DFT results

## SrPtGe3 (I4mm), at 5 GPa
DFT (r2SCAN) results
a-axis length: 4.431 Å
length of lattice vector c: 9.980 Å
density: 8.484 g/cm³
nearest-neighbor distance averaged over all atoms: 2.623 Å
average nearest-neighbor distance at the 5-coordinate Pt site: 2.470 Å
experiment: SrPtGe3 (I4mm) at ambient pressure: a = 4.486, c = 10.136 Å (X-ray powder diffraction)